Computed values

We ran vdW-DF-cx on 39R-SiC in R3m, No. 160 (+1.5% (0001) biaxial strain) and found that its calculated energy gap is 1.72 eV. Measurements on unstrained SiC (4H, P63mc) find a band gap of 3.26 eV (300 K). When IrMoO5 in Amm2, No. 38 ((001) biaxial strain, ε∥ = +3%, ε⊥ = 0) is calculated with SevenNet-l3i5 (machine-learned potential), the energy difference ΔE with respect to the unstrained lattice is 36.99 meV per atom and the average in-plane stress (σxx + σyy)/2 (tensile > 0) is 13.40 GPa. We ran SevenNet-l3i5 (machine-learned potential) on LiAlMn4Se8 in F-43m, No. 216 (remark: not the ground state) and found that its modulus of rigidity (Hill average) is 16.68 GPa, its modulus of elasticity (Hill average) is 45.61 GPa, its elastic stiffness c11 is 68.44 GPa, its elastic stiffness c12 is 51.90 GPa and its elastic stiffness c44 is 26.58 GPa. When Li2NbBiO6 in R3 (+1% uniaxial strain along [0001]) is calculated with MACE-MPA-0 (machine-learned potential), the mean atomic volume is 12.5 Å³/atom. When Ru4SiPd in P-6m2 is calculated with PET-OMat-S (machine-learned potential), the enthalpy of formation is 0.17 eV per atom. We ran revTPSS on La3Si2N3O4 in Immm, No. 71 and found that its directionally averaged hole effective mass (harmonic mean) is 0.916 m0. We ran GGA-PBE on ordered Hf0.2Ti0.8N in Immm, No. 71 (4 GPa) and found that its mean atomic volume is 9.9 Å³/atom. When MgO in Fm-3m (at 6 GPa) is calculated with TPSS, the directionally averaged hole effective mass (harmonic mean) is 0.882 m0. We ran SCAN on AlB3N3P in Pmm2, No. 25 and found that its calculated smallest valence-to-conduction band gap at the same k-point is 1.932 eV. We ran GGA-PBE on GeHfO4 in Cmmm, No. 65 (-2.4% [001] uniaxial strain, lateral dimensions fixed) and found that its lowest zone-centre optic mode frequency (negative when imaginary) is 117.9 1/cm. When LaLuO3 in P3m1, No. 156 (+1.5% (0001) biaxial strain) is calculated with HSE06@PBE, the calculated energy gap is 5.87 eV. As measured, unstrained LaLuO3 (perovskite, Pnma) has an optical gap of 5.6 eV. We ran PET-OMat-S (machine-learned potential) on ordered Mo0.375W0.625N in C2/m, No. 12 (remark: doubtful: the cells may differ in a second way, such as a distortion that only some of them made, so their differences needn't come from the stated change) and found that its bulk modulus is 356 GPa. When La2O3 in P-4m2, No. 115 is calculated with r²SCAN, the elastic stiffness c33 is 161.4 GPa, the elastic stiffness c44 is 23.16 GPa, the Poisson's ratio (Voigt–Reuss–Hill average) is 0.324, the polycrystalline P-wave velocity is 5.024 km s⁻¹, the aggregate shear-wave velocity VS is 2.562 km s⁻¹ and the θD from the mean sound velocity is 322.0 K. Measurements on La2O3 (P-3m1) find a Debye temperature of 433 K. When Zn3WN4 in Pmn2_1, No. 31 (-3.6% (100) biaxial strain) is calculated with PBE0@PBE, the calculated energy gap is 4.78 eV. Experiment gives unstrained Zn3WN4 (Pmn21) a band gap of 4.0 eV (powder, diffuse reflectance). When MnCoC2O6 in R-3, No. 148 is calculated with LDA (remark: not the ground state; doubtful: the average over energy may be far from the value at the Fermi level itself, and can even change the other way), the electronic density of states near the Fermi level (within about 0.2 eV) is 0.794 states/eV per atom and the spin polarisation near the Fermi level is -43.79 %. We ran GGA-PBEsol on WC-type MoP and found that its enthalpy of formation is -0.76 eV per atom. We ran SevenNet-0+D3(BJ) (machine-learned potential) on Sr2ZrHfO6 in Amm2, No. 38 and found that its enthalpy of formation is -3.40 eV per atom. When AgGeF6 in P-1, No. 2 is calculated with WC (remark: without LO-TO splitting), the highest optical phonon frequency at Γ is 626 1/cm. We ran GGA-PBEsol on Cd4SSeTe2 in Pm, No. 6 (-1.2% (001) biaxial strain) (remark: doubtful: the gap is so narrow that the bands may be crossed or inverted) and found that its calculated energy gap is 0.05 eV. We ran PET-OMat-S (machine-learned potential) on WMoRu5Ir in Amm2, No. 38 and found that its modulus of rigidity (Hill average) is 139.7 GPa, its modulus of elasticity (Hill average) is 358.9 GPa, its Poisson's ratio (Voigt–Reuss–Hill average) is 0.285, its polycrystalline P-wave velocity is 5.726 km s⁻¹, its aggregate shear-wave velocity VS is 3.142 km s⁻¹ and its θD from the mean sound velocity is 429.3 K. When Ga3V3N8 in P-6, No. 174 (+2% (0001) biaxial strain) is calculated with GGA-PBE (remark: doubtful), the electronic density of states near the Fermi level (within about 0.4 eV) is 0.156 states/eV per atom. When CSi2N4 in P21/m is calculated with GFN1-xTB (tight binding), the lowest zone-centre optic mode frequency (negative when imaginary) is 170.0 1/cm. When alpha-LiGaO2 in R-3m, No. 166 is calculated with r²SCAN, the calculated smallest valence-to-conduction band gap at the same k-point is 4.958 eV. When LiGaO2 (Pna21) is measured, the band gap is 5.2 eV. When ordered ZnS0.5Se0.5 in R-3m, No. 166 is calculated with PET-OMAD-S (machine-learned potential), the mean atomic volume is 17.1 Å³/atom.